According to r2SCAN, Cu2SiSe3 [Cc] has a formation enthalpy of -0.35 eV/atom.

At the r2SCAN0 level, layered perovskite K2ZnF4 shows an average volume per atom of 15.0 Å³ per atom. As measured, it has a volume of 15.42 Å³/atom (diffraction).

At the HSE06 level, tetragonal AgNdSe2 [P-421m] (remark: 4f levels left out) shows a calculated smallest valence-to-conduction band separation at the same k-point of 1.79 eV.

According to r2SCAN, CsCuMnF6 [C2/c] has a formation enthalpy of -2.62 eV/atom.

According to PBE, cubic K3TaS4 [I-43m] has a calculated smallest valence-to-conduction band separation at the same k-point of 2.54 eV.

According to r2SCAN, trigonal SrHfTeO6 [P312] has a formation enthalpy of -2.56 eV/atom.

According to r2SCAN, monoclinic BaBeB2O5 [P21] has an average volume per atom of 11.4 Å³ per atom.

At the r2SCAN level, LuPtGa [Pnma] shows an average volume per atom of 18.5 Å³ per atom.

According to LDA, La2AlGe2 [Cmcm] has a calculated bandgap of 0.00 eV.

At the r2SCAN level, monoclinic ScCoC2 [Cc] shows a formation enthalpy of -0.32 eV/atom.

According to r2SCAN+U, monoclinic TiVO4 [P21] has a formation enthalpy of -2.81 eV/atom.

According to r2SCAN, rhombohedral YScO3 [R-3] has a density of 4.63 g cm⁻³, a decomposition energy (negative if stable) of 61 meV per atom and a cohesive energy of 7.14 eV/atom. Experimentally, YScO3 (perovskite, Pnma) has a density of 4.931 g/cm³ (from unit-cell volume).

At the a test of r2SCAN+rVV10's magnetic order (no splitting calculated) level, monoclinic K2PbCuCl6 [P21/c] shows a mean altermagnetic spin-splitting energy calculated with the HSE06 hybrid functional of 0.000 eV.

According to PBE, orthorhombic Cs2FeO2F [C2221] has a density of 4.08 g cm⁻³, a decomposition energy (negative if stable) of 133 meV per atom and a cohesive energy of 4.02 eV/atom.

According to PBE, monoclinic Eu2GdTaO6 [P21/c] has a magnetic moment per atom of 0.70 Bohr magnetons per atom.

At the r2SCAN level, Cs2Cu2F9 [P4/mmm] shows a density of 3.56 g cm⁻³, a decomposition energy (negative if stable) of 63 meV per atom and a cohesive energy of 3.29 eV/atom.

At the HSE06 level, Na2PtI6 [R3] shows a calculated smallest valence-to-conduction band separation at the same k-point of 1.99 eV.

According to r2SCAN, cubic LiSiB [F-43m] has a formation enthalpy of 0.23 eV/atom.

At the r2SCAN+rVV10 level, orthorhombic Ba3P4 [Fdd2] shows a formation enthalpy of -1.19 eV/atom.

According to r2SCAN, trigonal CuScS2 [P-3m1] has a formation enthalpy of -1.40 eV/atom.

According to r2SCAN+rVV10, tetragonal YBr [P4/nmm] has a density of 4.93 g cm⁻³, a decomposition energy (negative if stable) of 87 meV per atom and a cohesive energy of 4.30 eV/atom.

According to r2SCAN+rVV10, trigonal CdAsBr2 [P-3m1] has an average volume per atom of 27.6 Å³ per atom.

According to r2SCAN, monoclinic Na2ZrS3 [C2/m] has a magnetic moment per atom of 0.00 Bohr magnetons per atom.

At the HSE06 level, FrIF [P21/c] shows a calculated bandgap of 3.06 eV.

According to r2SCAN, W3MoB4 [Pmm2] has an average volume per atom of 10.3 Å³ per atom.

According to r2SCAN linear response, mean field, orthorhombic K2CuCd2O2(CO3)2 [Cmce] has a mean-field Néel temperature T_N from linear-response theory of 461 K.

According to r2SCAN, trigonal Cs3NiCoO5 [P3m1] has a formation enthalpy of -1.34 eV/atom.

At the r2SCAN level, GaAlGe2Te2 [R3m] shows a density of 4.76 g cm⁻³, a decomposition energy (negative if stable) of 0 meV per atom and a cohesive energy of 3.45 eV/atom.

According to r2SCAN+U, orthorhombic CoAlF6 [Cmm2] has a magnetic moment per atom of 0.00 Bohr magnetons per atom.

At the r2SCAN level, Fe(OH)2F [Cc] shows a density of 3.61 g cm⁻³, a decomposition energy (negative if stable) of 11 meV per atom and a cohesive energy of 4.22 eV/atom.

According to r2SCAN, tetragonal Y3Bi4O8Cl5 [P4mm] has an ε∞ (r2SCAN) of 4.96.

At the optB86b-vdW level, triclinic PdPtI4 [P-1] shows an average volume per atom of 32.3 Å³ per atom.